{"formula": "MgZr3P", "sg": "Pm-3m", "xc": "SCAN", "formation energy from the elements [eV/atom]": -0.41}
{"formula": "Ta5AlC2", "sg": "P-6m2", "xc": "LDA", "calculated Eg [eV]": 0.00}
{"formula": "InTaO4", "sg": "Cmcm", "case": "-0.8% biaxial strain in the (001) plane", "xc": "HSE06+BSE", "binding energy of the lowest Q = 0 exciton [eV]": 0.529, "BSE refractive index at 589 nm": 1.965}
{"formula": "Pd3Bi2Se2", "sg": "C2/m", "case": "-1.5% uniaxial strain along [001]", "measured": "Pd3Bi2Se2 (C2/m): a = 11.748, b = 8.433, c = 8.422 Å (293 K, X-ray powder diffraction, on the paper's own axes)", "xc": "r2SCAN", "a-axis lattice constant [Å]": 11.87, "unit cell dimension b [Å]": 8.565, "c [Å]": 8.357, "ρ_calc [g/cm^3]": 9.539, "mean nearest-neighbour (NN) spacing [Å]": 2.568, "minimum first-shell distance around Bi [Å]": 2.777}
{"formula": "FeSbSe", "sg": "P21/c", "case": "+1.2% biaxial strain in the (001) plane", "xc": "PBEsol", "direction-averaged hole mass mh (harmonic mean) [mₑ]": 0.826, "strain energy [meV/atom]": 4.637, "half-trace of the in-plane stress tensor (compression negative) [GPa]": 3.529}
{"formula": "Hg3STe2", "sg": "Imm2", "xc": "PET-OMat-S (machine-learned potential)", "atomic volume [Å3/atom]": 33.3}
{"formula": "MoSe2", "sg": "P-6m2", "case": "at 1 GPa", "measured": "MoSe2 (phase not stated): hole mass 0.75 m_e (monolayer, spin-resolved, heavier of two spin-split valence bands)", "xc": "r2SCAN+D3(BJ)", "direction-averaged hole mass mh (harmonic mean) [mₑ]": 1.179, "median of the energy distribution of optical transitions [eV]": 3.898}
{"formula": "SiO2", "sg": "C2/m", "measured": "SiO2 (P3121): volume 12.58 Å³/atom (diffraction)", "xc": "PBEsol", "atomic volume [Å3/atom]": 8.2}
{"formula": "CaGaAsO", "sg": "P63mc", "case": "+2.25% shear strain between [0001] and [1-100]", "xc": "PBEsol+D3(BJ)", "calculated Eg [eV]": 1.57}
{"formula": "NiPtO3", "sg": "R-3", "xc": "MS-PBEl", "calculated Eg (direct) [eV]": 1.964}
{"formula": "Pt2In", "sg": "P63/mmc", "case": "at 10 GPa", "xc": "r2SCAN+SOC", "DOS near EF (about ±0.2 eV) [states/eV per atom]": 0.276}
{"formula": "Gd2S3-type Y2O3", "sg": "Pnma", "case": "-1% uniaxial strain along [010]", "measured": "unstrained Y2O3 (Ia-3): band gap 5.6 eV (approximate)", "xc": "PBEsol", "calculated Eg (direct) [eV]": 2.638}
{"formula": "ordered Mg0.25Hg0.75Se", "sg": "Pc", "xc": "r2SCAN", "a-axis lattice constant [Å]": 7.499, "unit cell dimension b [Å]": 8.660, "c [Å]": 7.518, "ρ_calc [g/cm^3]": 6.800, "mean nearest-neighbour (NN) spacing [Å]": 2.627, "conventional-cell β [deg]": 109.6}
{"formula": "TiRu6Si5", "sg": "Cmmm", "xc": "OFR2", "DOS near EF (about ±0.4 eV) [states/eV per atom]": 0.189}
{"formula": "ordered MgS0.2Se0.8", "sg": "Immm", "xc": "evGW0@r2SCAN", "calculated Eg (direct) [eV]": 3.401}
{"formula": "CaCoNiSi2", "sg": "I-4m2", "case": "on the lattice of CaCoNiGe2", "xc": "optPBE-vdW", "DOS near EF (about ±0.2 eV) [states/eV per atom]": 0.657, "spin polarization near EF [%]": -3.53, "maximum atom-resolved spin moment [μB]": 0.586}
{"formula": "CoPt4Ni3Si4", "sg": "Pm", "case": "+3% biaxial strain in the (001) plane", "xc": "r2SCAN", "atomic volume [Å3/atom]": 13.0}
{"formula": "TaW6Co", "sg": "P4/mmm", "xc": "r2SCAN", "formation energy from the elements [eV/atom]": 0.10}
{"formula": "LiNiO6I", "sg": "P312", "xc": "PBEsol+DMFT", "max. long-lived d moment (PM state) [μB]": 0.000, "highest instantaneous on-site magnetic moment of the d electrons [μB]": 1.178}
{"formula": "tetragonal HgO", "measured": "HgO (Pnma): bulk modulus 44 GPa (powder, high-pressure X-ray diffraction)", "xc": "rev-vdW-DF2", "bulk modulus B0 [GPa]": 124}
{"formula": "Rb2AgRuF6", "sg": "Fm-3m", "xc": "r2SCAN", "calculated Eg [eV]": 0.00}
{"formula": "Mg2CuScS4", "sg": "Amm2", "xc": "PET-OMAD-S (machine-learned potential)", "ΔE vs. I-42m order [meV/atom]": 43.56}
{"formula": "LuOs2Ge2", "sg": "I4/mmm", "xc": "r2SCAN", "elastic stiffness c33 [GPa]": 264.9, "elastic stiffness c44 [GPa]": 60.07, "Poisson's ratio (Voigt–Reuss–Hill average)": 0.331, "polycrystalline longitudinal sound velocity [km s⁻¹]": 4.384, "transverse sound velocity vt of the polycrystalline aggregate [km s⁻¹]": 2.205, "Debye temperature from elastic constants [K]": 284.2}
{"formula": "WCo4Ir4", "sg": "Cm", "xc": "PBEsol", "average nearest-neighbor distance at the 12-coordinate Ir site [Å]": 2.612}
{"formula": "MgI2", "case": "sheet", "xc": "WC", "direction-averaged hole mass mh (harmonic mean) [mₑ]": 0.612}
{"formula": "Sn6GePb5", "sg": "P3m1", "xc": "SCAN", "calculated Eg [eV]": 0.00}
{"formula": "GaN", "sg": "P42/mnm", "measured": "GaN (P63mc): density 6.087 g/cm³", "xc": "r2SCAN", "a-axis lattice constant [Å]": 5.477, "c [Å]": 3.189, "ρ_calc [g/cm^3]": 5.813, "mean nearest-neighbour (NN) spacing [Å]": 1.920}
{"formula": "C12H4I4O2S4", "sg": "P-1", "case": "at 3 GPa", "measured": "C12H4I4O2S4 (P-1) at ambient pressure: volume 17.76 Å³/atom (300 K, diffraction)", "xc": "r2SCAN+D3(BJ)", "atomic volume [Å3/atom]": 14.7}
{"formula": "MgLa2SiSe6", "sg": "R-3", "xc": "HSE06", "calculated Eg [eV]": 1.32}
{"formula": "AgGe2Te3", "sg": "C2/c", "xc": "MACE-MPA-0 (machine-learned potential)", "transverse sound velocity vt of the polycrystalline aggregate [km s⁻¹]": 1.770, "Debye temperature from elastic constants [K]": 197.6}
{"formula": "GaS", "sg": "R-3m", "case": "-1% biaxial strain in the (10-10) plane", "xc": "r2SCAN+D3(BJ)", "direction-averaged hole mass mh (harmonic mean) [mₑ]": 0.436, "strain energy [meV/atom]": 1.480, "half-trace of the in-plane stress tensor (compression negative) [GPa]": -0.950}
{"formula": "C34H28N4", "sg": "C2/m", "case": "at 6 GPa", "xc": "r2SCAN+D3(BJ)", "lowest zone-center optical phonon frequency (negative if imaginary) [cm⁻¹]": -90.37}